DFT results

Q: What does rVV10 give for AsI₄Sb₃Te₄ [No. 8]?
A: The electron band mass is 0.19 m_0.

Q: What does r2SCAN+SOC give for Al₃CuTi₄ [No. 156]?
A: The calculated band gap is 0.00 eV.

Task: estimate the DFT (r2SCAN) result for Cd₂PbS₃ [No. 44] (+4.5% uniaxial strain along [001], other dimensions held).
Answer: strain energy 9.909 meV/atom and axial stress under uniaxial loading (tensile positive) 2.462 GPa

Q: What does r2SCAN+rVV10 give for CuLiO₄Sr₂ [No. 123]?
A: The cell volume per atom is 12.9 Å3/atom.

Task: estimate the DFT (r2SCAN) result for ordered Ga₀.₅Al₀.₅BN₂ [No. 38] (-2.25% biaxial strain in the (001) plane, other dimensions held).
Answer: calculated band gap 3.52 eV

Task: estimate the DFT-PBEsol result for L12 Co₃Ta (+0.8% biaxial strain in the (111) plane).
Answer: lowest q = 0 optical phonon frequency ν_opt (minus sign if imaginary) 168.5 cm-1

Task: estimate the WC result for HfZr2Zn3 [P4/mmm].
Answer: density of states within about 0.2 eV of the Fermi energy 0.258 states/eV per atom

Task: estimate the optPBE-vdW result for 4H-zinc sulphide [No. 186] (at 7.5 GPa).
Answer: calculated band gap 2.41 eV
In the lab, ZnS (4H, P63mc) at ambient pressure shows a band gap of 3.85 eV.

Q: What does MACE-MPA-0 (machine-learned potential) give for MgZnSe2 [R3m]?
A: The cell volume per atom is 25.5 Å3/atom.

Q: What does DFT (r2SCAN) give for vacancy-ordered double perovskite Rb2TeBr6 [Fm-3m]?
A: The formation energy from the elements is -1.32 eV per atom.

Task: estimate the DFT (LDA) result for Sr2GeS4 [P21/m].
Answer: calculated band gap 2.21 eV

Task: estimate the r2SCAN+D3(BJ) result for 1T-niobium ditelluride.
Answer: unit cell dimension a 3.686 angstrom, cell length c 6.867 angstrom, density 7.154 g/cm³, mean NN distance 2.796 angstrom and average distance from Te to its 3 nearest neighbors 2.796 angstrom
Measurements on NbTe2 (P-3m1) find a = 3.66 Å (nanostructure). Measurements on NbTe2 (hexagonal) find a density of 7.6 g/cm³ (298 K).